Computed values

orthorhombic thallium tantalum oxide (TlTaO₄) (Cmc2₁, No. 36), +0.8% biaxial strain in the (001) plane
functional: PBE
lattice parameter a: 3.784 Å
cell length b: 16.54 Å
c-axis lattice parameter: 5.551 Å
crystal density: 8.591 g/cm3
average nearest-neighbour interatomic distance: 2.050 Å
distance from thallium to the closest atom in its first coordination shell: 2.298 Å

monoclinic ordered Hf₀.₅Zr₀.₅O₂ (Pc, No. 7), +0.75% biaxial strain in the (100) plane
functional: PBE
lattice parameter a: 5.138 Å
cell length b: 5.255 Å
c-axis lattice parameter: 5.392 Å
crystal density: 7.721 g/cm3
average nearest-neighbour interatomic distance: 2.090 Å
distance from oxygen to the closest atom in its first coordination shell: 2.052 Å

orthorhombic YMn₆Al₆ intermetallic (Immm, No. 71)
functional: PBE
lattice parameter a: 5.118 Å
cell length b: 8.518 Å
c-axis lattice parameter: 8.686 Å

trigonal SnBi₂Sb₂Te₇ (P3̄m1, No. 164)
functional: PBE+D3(BJ)
lattice parameter a: 4.352 Å
c-axis lattice parameter: 23.60 Å
crystal density: 7.179 g/cm3
average nearest-neighbour interatomic distance: 3.074 Å
distance from tellurium to the closest atom in its first coordination shell: 3.022 Å
maximum distance from Te to its first-shell neighbors: 3.247 Å

chalcopyrite MgSiN₂ (I4̄2d, No. 122), +2% uniaxial strain along [110]
functional: PBEsol
lattice parameter a: 4.662 Å
c-axis lattice parameter: 7.841 Å
crystal density: 3.134 g/cm3
average nearest-neighbour interatomic distance: 1.842 Å
distance from magnesium to the closest atom in its first coordination shell: 2.103 Å
maximum distance from Mg to its first-shell neighbors: 2.113 Å
lab value: unstrained MgSiN2 (Pna21): density 3140 kg/m³ (ceramic, 300 K)

orthorhombic ordered AuGa₁.₇₅Al₀.₂₅ (Amm2, No. 38)
functional: PBEsol
lattice parameter a: 4.263 Å
cell length b: 8.611 Å
c-axis lattice parameter: 12.29 Å
crystal density: 9.594 g/cm3
average nearest-neighbour interatomic distance: 2.626 Å

trigonal AuAlSeTe (P3m1, No. 156), at 2 GPa
functional: PBE
lattice parameter a: 4.293 Å
c-axis lattice parameter: 6.918 Å
crystal density: 6.475 g/cm3
average nearest-neighbour interatomic distance: 2.491 Å
⟨d⟩ from the Al site to its 4 NNs: 2.638 Å

trigonal Ga₄TeSeS₂ (P3m1, No. 156)
functional: PBE+D3(BJ)
lattice parameter a: 3.777 Å
c-axis lattice parameter: 15.73 Å
crystal density: 4.697 g/cm3
average nearest-neighbour interatomic distance: 2.450 Å
distance from sulfur to the closest atom in its first coordination shell: 2.402 Å
maximum distance from S to its first-shell neighbors: 2.405 Å

cubic potassium sodium vanadium fluoride (KNaVF₆) (F4̄3m, No. 216)
functional: PBEsol
lattice parameter a: 8.226 Å
crystal density: 2.709 g/cm3
average nearest-neighbour interatomic distance: 2.016 Å
distance from sodium to the closest atom in its first coordination shell: 2.260 Å
maximum distance from Na to its first-shell neighbors: 2.260 Å

CuSn4 (Ccce), -2% biaxial strain in the (001) plane
functional: PBE
lattice parameter a: 6.322 Å
cell length b: 11.66 Å
c-axis lattice parameter: 6.511 Å
crystal density: 7.450 g/cm3
average nearest-neighbour interatomic distance: 2.793 Å
distance from tin to the closest atom in its first coordination shell: 2.793 Å

trigonal YHfZr₃AlN₂ (P3m1, No. 156), at 5 GPa
functional: PBEsol
lattice parameter a: 3.198 Å
c-axis lattice parameter: 15.13 Å
crystal density: 7.386 g/cm3
average nearest-neighbour interatomic distance: 2.434 Å
distance from nitrogen to the closest atom in its first coordination shell: 2.199 Å
maximum distance from N to its first-shell neighbors: 2.259 Å

B2 CoFe, at 5 GPa
functional: PBE
lattice parameter a: 2.819 Å
crystal density: 8.510 g/cm3
average nearest-neighbour interatomic distance: 2.441 Å
distance from cobalt to the closest atom in its first coordination shell: 2.441 Å
maximum distance from Co to its first-shell neighbors: 2.441 Å
ΔV/V: -2.370 %
lab value: CoFe (wairauite, Pm-3m) at ambient pressure: a = 2.86 Å, density 8.2 g/cm³

rhombohedral manganese nickel copper antimonide (Mn₂NiCuSb₂) (R3m, No. 160), -1.6% uniaxial strain along [0001]
functional: PBEsol
lattice parameter a: 4.196 Å
c-axis lattice parameter: 20.16 Å
crystal density: 7.709 g/cm3
average nearest-neighbour interatomic distance: 2.518 Å
distance from antimony to the closest atom in its first coordination shell: 2.500 Å
maximum distance from Sb to its first-shell neighbors: 2.963 Å

trigonal titanium tungsten carbide (TiWC) (P3m1, No. 156)
functional: PBEsol
lattice parameter a: 2.982 Å
c-axis lattice parameter: 4.791 Å
crystal density: 10.97 g/cm3
average nearest-neighbour interatomic distance: 2.103 Å

Co3Mn2S2 (R-3m), -4.5% biaxial strain in the (0001) plane
functional: PBEsol
lattice parameter a: 4.798 Å
c-axis lattice parameter: 12.44 Å
crystal density: 7.047 g/cm3
average nearest-neighbour interatomic distance: 2.213 Å
distance from manganese to the closest atom in its first coordination shell: 2.399 Å
maximum distance from Mn to its first-shell neighbors: 2.541 Å

monoclinic Hg₃Bi₂S₂Cl₈ (C2/m, No. 12), -1% biaxial strain in the (001) plane
functional: r2SCAN+D3(BJ)
lattice parameter a: 12.90 Å
cell length b: 7.352 Å
c-axis lattice parameter: 9.329 Å
crystal density: 5.734 g/cm3
average nearest-neighbour interatomic distance: 2.585 Å
distance from bismuth to the closest atom in its first coordination shell: 2.609 Å
lab value: Hg3Bi2S2Cl8 (C2/m): a = 12.938, b = 7.383, c = 9.261 Å (on the paper's own axes); unstrained Hg3Bi2S2Cl8 (monoclinic): density 5.744 g/cm³ (X-ray density)

trigonal GeBi₂Sb₂Te₇ (P3m1, No. 156), -1.6% biaxial strain in the (0001) plane
functional: rev-vdW-DF2
lattice parameter a: 4.278 Å
c-axis lattice parameter: 24.24 Å
crystal density: 7.036 g/cm3
average nearest-neighbour interatomic distance: 3.038 Å
distance from tellurium to the closest atom in its first coordination shell: 2.992 Å
maximum distance from Te to its first-shell neighbors: 3.261 Å

trigonal ordered MgSe₀.₂₅Te₀.₇₅ (P3m1, No. 156), -1.5% biaxial strain in the (0001) plane
functional: LDA
lattice parameter a: 4.366 Å
c-axis lattice parameter: 14.59 Å
crystal density: 3.852 g/cm3
average nearest-neighbour interatomic distance: 2.663 Å
distance from selenium to the closest atom in its first coordination shell: 2.542 Å
maximum distance from Se to its first-shell neighbors: 2.611 Å

monoclinic manganese molybdenum germanide (MnMoGe₂) (P2₁, No. 4)
functional: PBE
lattice parameter a: 4.934 Å
cell length b: 4.882 Å
c-axis lattice parameter: 4.946 Å
crystal density: 8.258 g/cm3
average nearest-neighbour interatomic distance: 2.495 Å
conventional unit-cell parameter β: 90.76 °

monoclinic indium gallium aluminum phosphide (In₂GaAl₂P₅) (Cm, No. 8), -3% biaxial strain in the (010) plane
functional: PBE
lattice parameter a: 12.90 Å
cell length b: 4.099 Å
c-axis lattice parameter: 9.547 Å
crystal density: 3.835 g/cm3
average nearest-neighbour interatomic distance: 2.381 Å
distance from phosphorus to the closest atom in its first coordination shell: 2.334 Å

rhombohedral indium chromium platinum oxide (In₆Cr₂PtO₈) (R3̄m, No. 166)
functional: PBE+U
lattice parameter a: 7.193 Å
c-axis lattice parameter: 17.92 Å

trigonal In₄Al₂P₃Sb₃ (P3m1, No. 156)
functional: PBEsol
lattice parameter a: 4.298 Å
c-axis lattice parameter: 21.08 Å
crystal density: 4.782 g/cm3
average nearest-neighbour interatomic distance: 2.565 Å

Co3Ni2Si10 (C2/m), -1.5% biaxial strain in the (001) plane
functional: PBEsol
lattice parameter a: 11.72 Å
cell length b: 5.243 Å
c-axis lattice parameter: 8.484 Å
crystal density: 5.131 g/cm3
average nearest-neighbour interatomic distance: 2.283 Å
distance from cobalt to the closest atom in its first coordination shell: 2.274 Å

Ga2PSb (P-4m2), +1% biaxial strain in the (001) plane
functional: PBEsol
lattice parameter a: 4.117 Å
c-axis lattice parameter: 5.741 Å
crystal density: 4.987 g/cm3
average nearest-neighbour interatomic distance: 2.469 Å
distance from antimony to the closest atom in its first coordination shell: 2.600 Å
maximum distance from Sb to its first-shell neighbors: 2.600 Å

SiSn (Cm), +1.5% biaxial strain in the (001) plane
functional: r2SCAN
lattice parameter a: 14.25 Å
cell length b: 4.274 Å
c-axis lattice parameter: 5.975 Å
crystal density: 4.443 g/cm3
average nearest-neighbour interatomic distance: 2.511 Å
distance from silicon to the closest atom in its first coordination shell: 2.372 Å

orthorhombic dysprosium chromium antimonide (DyCrSb₃) (Pbcm, No. 57)
functional: PBE
lattice parameter a: 12.72 Å
cell length b: 6.198 Å
c-axis lattice parameter: 6.074 Å

hexagonal LiMg₂ intermetallic (P6₃/mmc, No. 194), +1% uniaxial strain along [0001]
functional: PBE
lattice parameter a: 3.148 Å
c-axis lattice parameter: 15.28 Å
crystal density: 1.407 g/cm3
average nearest-neighbour interatomic distance: 3.086 Å
distance from lithium to the closest atom in its first coordination shell: 3.086 Å
maximum distance from Li to its first-shell neighbors: 3.148 Å

rhombohedral Fe₂Pt₃ intermetallic (R3̄m, No. 166), -0.5% biaxial strain in the (0001) plane
functional: LDA
lattice parameter a: 2.700 Å
c-axis lattice parameter: 31.75 Å
crystal density: 17.32 g/cm3
average nearest-neighbour interatomic distance: 2.507 Å
distance from platinum to the closest atom in its first coordination shell: 2.583 Å
maximum distance from Pt to its first-shell neighbors: 2.831 Å

orthorhombic lanthanum lutetium aluminum oxide (LaLuAl₂O₆) (Imm2, No. 44), -0.5% biaxial strain in the (100) plane
functional: PBEsol
lattice parameter a: 5.297 Å
cell length b: 7.417 Å
c-axis lattice parameter: 5.261 Å
crystal density: 7.452 g/cm3
average nearest-neighbour interatomic distance: 1.968 Å
distance from lanthanum to the closest atom in its first coordination shell: 2.315 Å

tetragonal ordered Ge₀.₅Si₀.₅O₂ (I4₁md, No. 109)
functional: LDA
lattice parameter a: 6.044 Å
c-axis lattice parameter: 5.552 Å
crystal density: 5.395 g/cm3
average nearest-neighbour interatomic distance: 1.782 Å

hexagonal terbium cobalt gallium sulfide (Tb₃CoGaS₇) (P6₃, No. 173)
functional: PBE
lattice parameter a: 9.561 Å
c-axis lattice parameter: 6.180 Å
lab value: a = 9.622, c = 6.097 Å (173 K, X-ray diffraction)

orthorhombic niobium tungsten sulfide (NbW₃S₈) (Pmm2, No. 25), +3.6% biaxial strain in the (010) plane
functional: r2SCAN+D3(BJ)
lattice parameter a: 3.326 Å
cell length b: 12.12 Å
c-axis lattice parameter: 5.767 Å
crystal density: 6.434 g/cm3
average nearest-neighbour interatomic distance: 2.436 Å
distance from sulfur to the closest atom in its first coordination shell: 2.417 Å